Calculated properties

Calculations on Pd<sub>4</sub>LaBaGe<sub>2</sub>Si<sub>2</sub> in P4/mmm with r2SCAN meta-GGA yield a volume of 20.1 Å³/atom.
Calculations on CoCu<sub>3</sub>Ba<sub>2</sub>S<sub>4</sub> in C222 with DFT (PBEsol) yield a volume of 18.0 Å³/atom.
With r2SCAN meta-GGA, we obtain for half-Heusler PdScSb a volume of 21.3 Å³/atom.
Calculations on 3C-SiC in F-43m with r2SCAN meta-GGA yield a volume of 10.3 Å³/atom. Measurements on it find a volume of 10.35 Å³/atom (diffraction).
Calculations on Bi<sub>3</sub>Se<sub>2</sub>S<sub>2</sub> in R-3m (no spin) with r2SCAN+rVV10 yield a volume of 27.7 Å³/atom.
With r2SCAN+rVV10, we obtain for TiCd2 in I4/mmm (no spin) a volume of 18.9 Å³/atom.
With DFT-LDA, we obtain for Ni2PtP in Cmcm a volume of 11.5 Å³/atom.
Calculations on BaZrN2 in P4/nmm with r2SCANh yield a volume of 18.2 Å³/atom.
Calculations on Sr8As2Te5 in R-3m with r2SCAN+rVV10 yield a volume of 36.1 Å³/atom.
Calculations on GaLuBaO<sub>2</sub>S<sub>2</sub> in Pnma with r2SCAN+rVV10 yield a volume of 21.2 Å³/atom.
Calculations on Cr<sub>12</sub>InLu<sub>7</sub>O<sub>48</sub> in C2 with r2SCAN meta-GGA yield a volume of 13.3 Å³/atom.
With r2SCAN+rVV10, we obtain for CaYSi2Te6 in P21 a volume of 30.5 Å³/atom.